At the SevenNet-0 (machine-learned potential) level, rock-salt ScS (space group Fm-3m) shows a cell volume per atom of 17.8 Å³ per atom. Experimentally, ScS (Fm-3m) has a volume of 17.23 Å³/atom (diffraction).

At the DFT (PBE) level, Cu2Au7Zn3 (space group P-62m) shows a cell volume per atom of 16.3 Å³ per atom.